[LDA] 3R-molybdenum ditelluride, 2D sheet, 1L: electron affinity = 3.31 eV [measured: MoTe2 (P63/mmc): electron affinity 4.14 eV (film, 5.6 nm, UPS valence edge combined with the Tauc gap)]
[r2SCAN] BAs [P63/mmc], sheet, 1 layer: electron affinity = 4.14 eV